CdZn7S6Se2 (space group P3m1, no. 156), neutral S_Se (site 2 of 2), 48-atom host supercell
functional: LDA
computed widest gap in the density of states around E_F: 1.427 eV
computed HOMO-LUMO energy gap ΔE_HL: 1.427 eV

In2AlP3 (space group C222), neutral Al interstitial, 24-atom cell
functional: optB88-vdW
computed widest gap in the density of states around E_F: 0.329 eV
computed HOMO-LUMO energy gap ΔE_HL: 0.000 eV

MgMoO4 (magnesium molybdate) (space group Cmcm, no. 63)
functional: r2SCAN+SOC
computed widest gap in the density of states around E_F: 4.335 eV
computed HOMO-LUMO energy gap ΔE_HL: 4.335 eV
measured: MgMoO4 (C2/m): optical gap 4.97 eV (the energy at which the edge's Urbach tails converge, from 100 to 500 K, by optical absorption, on a single crystal)

scheelite-type ScVO4 (space group I41/a), Sb substituting for Sc, 1 in 4
functional: GW (G0W0 from r2SCAN)
computed widest gap in the density of states around E_F: 2.978 eV
computed HOMO-LUMO energy gap ΔE_HL: 2.978 eV
measured: undoped ScVO4 (I41/amd): optical gap 3.49 eV (77 K, lowest band of the luminescence excitation spectrum)

w-aluminium nitride
functional: HSE06
computed widest gap in the density of states around E_F: 5.598 eV
computed HOMO-LUMO energy gap ΔE_HL: 5.598 eV
measured: band gap 5.9 eV

CsKCd2Sb2 (space group P-3m1, no. 164)
functional: revTPSS
computed widest gap in the density of states around E_F: 0.211 eV
computed HOMO-LUMO energy gap ΔE_HL: 0.211 eV

HgZn2Te3 (space group Cm, no. 8), Sb_Te (site 1 of 6), 1-in-18 replacement
functional: r2SCAN
computed widest gap in the density of states around E_F: 0.766 eV
computed HOMO-LUMO energy gap ΔE_HL: 0.000 eV

delafossite AgAlO2 (space group R-3m)
functional: HSE06
computed widest gap in the density of states around E_F: 2.803 eV
computed HOMO-LUMO energy gap ΔE_HL: 2.803 eV
measured: band gap 3.2 eV (3-layer polytype, powder, diffuse reflectance)

Y2Sc4O9 (space group Cm, no. 8), neutral O_i, 30-atom host supercell
functional: r2SCAN
computed widest gap in the density of states around E_F: 3.857 eV
computed HOMO-LUMO energy gap ΔE_HL: 3.857 eV

α′-digallium trisulfide (space group Cc, no. 9), Na_Ga (site 1 of 2), Na doping level: 4.17%
functional: SCAN0
computed widest gap in the density of states around E_F: 3.181 eV
computed HOMO-LUMO energy gap ΔE_HL: 3.181 eV
measured: undoped Ga2S3 (Cc): band gap 3.2 eV

ilmenite-type zinc metasilicate, In_Zn, 1-in-8 replacement
functional: HSE06
computed widest gap in the density of states around E_F: 4.817 eV
computed HOMO-LUMO energy gap ΔE_HL: 0.000 eV

Mg2Cd3S4Se (space group Imm2, no. 44), P_S (site 2 of 4), 1-in-20 replacement
functional: HSE06
computed widest gap in the density of states around E_F: 1.495 eV
computed HOMO-LUMO energy gap ΔE_HL: 0.976 eV
net spin magnetic moment per cell: 1 μ_B
maximum atom-resolved spin moment: 0.439 μ_B

hexagonal perovskite Ba5Ta4O15, Re_Ta (3-fold site), 1-in-4 replacement
functional: PBEsol
computed widest gap in the density of states around E_F: 2.180 eV
computed HOMO-LUMO energy gap ΔE_HL: 0.000 eV
measured: undoped Ba5Ta4O15 (hexagonal layered perovskite, P-3m1): optical gap 3.97 eV (powder, 298 K, UV-vis diffuse reflectance)

Ca6Si2O (space group P21/c), Mg substituting for Ca (site 1 of 3), 1 in 24
functional: r2SCAN
computed widest gap in the density of states around E_F: 0.407 eV
computed HOMO-LUMO energy gap ΔE_HL: 0.407 eV

In3Al5PAs7 (space group Pm)
functional: HSE06
computed widest gap in the density of states around E_F: 1.885 eV
computed HOMO-LUMO energy gap ΔE_HL: 1.885 eV

Hf3TiS5Se3, neutral Vac_Se (site 1 of 3) in a sheet, 36-atom host supercell
functional: HSE06
remark: doubtful
computed widest gap in the density of states around E_F: 0.807 eV
computed HOMO-LUMO energy gap ΔE_HL: 0.807 eV
net spin magnetic moment per cell: 2 μ_B

ReTe2 (rhenium ditelluride), neutral Vac_Te (site 2 of 4) in a sheet, 36-atom host supercell
functional: HISS
computed widest gap in the density of states around E_F: 1.010 eV
computed HOMO-LUMO energy gap ΔE_HL: 1.010 eV

Rb2MgCdF6 (space group Fm-3m, no. 225)
functional: DD-RSH-CAM
computed widest gap in the density of states around E_F: 11.51 eV
computed HOMO-LUMO energy gap ΔE_HL: 11.51 eV

MnRh2S4 (space group I41/amd, no. 141), Al_Rh, 1-in-8 replacement
functional: DD-r2SCANH
computed widest gap in the density of states around E_F: 1.260 eV
computed HOMO-LUMO energy gap ΔE_HL: 1.260 eV
net spin magnetic moment per cell: 0.000 μ_B
maximum atom-resolved spin moment: 4.258 μ_B

MgBi2O4 (space group C2/m, no. 12), As_O (next to 1 Bi and 2 Mg), 1-in-16 replacement
functional: mTASK
remark: doubtful
computed widest gap in the density of states around E_F: 1.154 eV

Mg2SiO4 (dimagnesium silicate) (space group Cmc21, no. 36), Cr_Si, 1-in-6 replacement
functional: PBEsol
remark: doubtful
computed widest gap in the density of states around E_F: 1.021 eV
measured: undoped Mg2SiO4 (forsterite, Pnma): optical gap 7.5 eV (single crystal, onset of absorption, possibly excitonic, band gap may be higher, optical transmission)

Ba2Zr3O8 (space group C2/m, no. 12), Ta_Zr (site 1 of 2), 1-in-6 replacement
functional: HSE06
computed widest gap in the density of states around E_F: 5.082 eV
computed HOMO-LUMO energy gap ΔE_HL: 0.000 eV

K4V2O7 (tetrapotassium divanadate) (space group C2/m, no. 12), Se_O (site 1 of 3), Se doping level: 3.57%
functional: r2SCAN+rVV10
computed widest gap in the density of states around E_F: 3.287 eV
computed HOMO-LUMO energy gap ΔE_HL: 3.287 eV

CdZnS2 (space group Cm), Ga substituting for Cd (site 1 of 2), 1 in 8
functional: HSE06
computed widest gap in the density of states around E_F: 2.346 eV
computed HOMO-LUMO energy gap ΔE_HL: 0.000 eV

MnCr2Se4 (space group P-1, no. 2), neutral H_i, 28-atom host supercell
functional: HSE06
computed widest gap in the density of states around E_F: 1.151 eV
computed HOMO-LUMO energy gap ΔE_HL: 1.151 eV
net spin magnetic moment per cell: 1 μ_B
maximum atom-resolved spin moment: 4.387 μ_B

monoclinic indium orthovanadate (space group C2/m, no. 12), Ge_O (site 4 of 5), 1-in-16 replacement
functional: HSE06
computed widest gap in the density of states around E_F: 2.475 eV
computed HOMO-LUMO energy gap ΔE_HL: 2.475 eV
net spin magnetic moment per cell: 2 μ_B

HgZn5Se3Te3 (space group Cm)
functional: r2SCAN
computed widest gap in the density of states around E_F: 0.958 eV
computed HOMO-LUMO energy gap ΔE_HL: 0.958 eV

CaWO4 (calcium wolframate) (space group P2/c, no. 13)
functional: r2SCAN
computed widest gap in the density of states around E_F: 3.866 eV
computed HOMO-LUMO energy gap ΔE_HL: 3.866 eV

Y3Sc4InN8 (space group R3m), neutral N vacancy (site 3 of 8), 48-atom cell
functional: r2SCAN
remark: doubtful
computed widest gap in the density of states around E_F: 0.786 eV

CaTa2O6 (calcium metatantalate) (space group C2/m, no. 12), neutral Vac_Ca, 36-atom host supercell
functional: PBEsol
computed widest gap in the density of states around E_F: 3.993 eV
computed HOMO-LUMO energy gap ΔE_HL: 0.000 eV
measured: undoped CaTa2O6 (phase not stated): band gap 4.0 eV

SrTa2O6 (strontium metatantalate) (space group P4/mmm, no. 123), neutral Vac_Ta, 36-atom host supercell
functional: HSE06
remark: doubtful
computed widest gap in the density of states around E_F: 2.699 eV
measured: undoped SrTa2O6 (orthorhombic, Pnma): band gap 4.4 eV

Al2MoO6 (space group P42/mnm, no. 136), Ta_Mo, 1-in-4 replacement
functional: HSE06
computed widest gap in the density of states around E_F: 2.218 eV
computed HOMO-LUMO energy gap ΔE_HL: 0.000 eV